1. zinc(II) oxide: HSE06@PBE calculated minimum direct band gap 2.514 eV [experiment: band gap 3.37 eV (wurtzite)]
2. hexagonal Li3P in P63/mmc, +1% biaxial strain in the (11-20) plane: GW (G0W0@PBE) calculated energy band gap 1.49 eV
3. In2GaP2As in P3m1: HSE06@PBE calculated minimum direct band gap 0.822 eV
4. Ga2TeSe in R3m: PET-OMAD-S+D3(BJ) (machine-learned potential) c44 16.60 GPa
5. hexagonal niobium disilicide, uniaxially strained by +1.5% along [11̄00]: revPBE density of states N(E) averaged over approximately E_F ± 0.2 eV 0.380 states/eV per atom
6. GaAl₆N₇ (gallium aluminum nitride) in No. 160, -3% isotropic strain within the (0001) plane: r²SCAN+D3(BJ) m_e* 0.38 m₀
7. Hg1 Mg3 S3 Se1 in No. 6: PET-OMat-S+D3(BJ) (machine-learned potential) mean atomic volume 23.9 Å3/atom
8. Ge2 Sb1 Sc1 Te5 in No. 156, +3% isotropic strain within the (0001) plane: rev-vdW-DF2 strain perpendicular to the (0001) plane -2.480 %
9. InGaAlAs₃ (indium gallium aluminum arsenide) in No. 8: MACE-MPA-0 (machine-learned potential) bulk elastic modulus 62 GPa
10. Ba₃HfTi₂O₉ (barium hafnium titanium oxide) in No. 99: PBEsol+U (remark: doubtful) hole eff. mass (directional harmonic avg.) 1.163 m₀
11. InGaAsBi in Pmm2: PBE lowest zone-centre optic mode frequency (negative when imaginary) 30.75 cm-1
12. BaCaPd₄As₄ (barium calcium palladium arsenide) in No. 139: r2SCAN unit-cell edge length a 6.097 angstrom, lattice parameter c 11.12 angstrom, mass per unit volume 7.254 g/cc, average distance from each atom to its closest neighbor 2.719 angstrom
13. ZrNb2N3 in Immm, +1% biaxial strain in the (001) plane: PET-MAD-S 1.6 (machine-learned potential) mean atomic volume 11.4 Å3/atom
14. double perovskite LiLa₂RuO₆, under biaxial strain of -2.25% in the (010) plane, other dimensions fixed: PBE maximum atom-resolved spin moment 1.445 μB, total energy per atom referenced to zero strain 11.56 meV/atom, avg. in-plane stress (+ = tension) -6.734 GPa [experiment: unstrained LiLa2RuO6 (P21/c): ordered moment 2.2 μB (for Ru, give or take 0.2, by neutron diffraction)]
15. NbWS₄ (niobium tungsten sulfide) in No. 164, -1.5% isotropic strain within the (0001) plane: PBE+D3(BJ) mean atomic volume 17.5 Å3/atom
16. rutile VO2 in P42/mnm: PBE mean atomic volume 10.0 Å3/atom [experiment: volume 9.77 Å³/atom (diffraction)]
17. HfZrTi₂Si₄ (hafnium zirconium titanium silicide) in No. 6: SevenNet-0 (machine-learned potential) bulk elastic modulus 140 GPa
18. TaNbMo₂ intermetallic in No. 47, shear strain of +3% between the [010] and [001] directions: PBE calculated energy band gap 0.00 eV
19. Co1 Ge1 Mg1 O4 in No. 74, +0.5% isotropic strain within the (010) plane: PBEsol mean atomic volume 10.3 Å3/atom
20. TiCoIr intermetallic in No. 74, at the lattice parameters of WCoIr: vdW-DF-cx density of states N(E) averaged over approximately E_F ± 0.2 eV 1.299 states/eV per atom
21. NiSn₃P₄ (nickel tin phosphide) in No. 121, pressurized to 4 GPa: SCAN (remark: doubtful) density of states N(E) averaged over approximately E_F ± 0.2 eV 0.046 states/eV per atom
22. MnNi₂V₂O₈ (manganese nickel vanadium oxide) in No. 64: r2SCAN net spin moment 0.69 μB/atom
23. Cd1 Hg1 Se1 Te1 in No. 160: MACE-MPA-0 (machine-learned potential) mean atomic volume 26.9 Å3/atom
24. Mn₂AuAl intermetallic in No. 47, +0.75% isotropic strain within the (001) plane: PBEsol density of states N(E) averaged over approximately E_F ± 0.2 eV 0.808 states/eV per atom, mean carrier speed at the Fermi energy 3.061 10⁵ m/s, spin polarization ratio near the Fermi energy -46.63 %, maximum atom-resolved spin moment 2.965 μB, total energy per atom referenced to zero strain 0.956 meV/atom, avg. in-plane stress (+ = tension) 1.527 GPa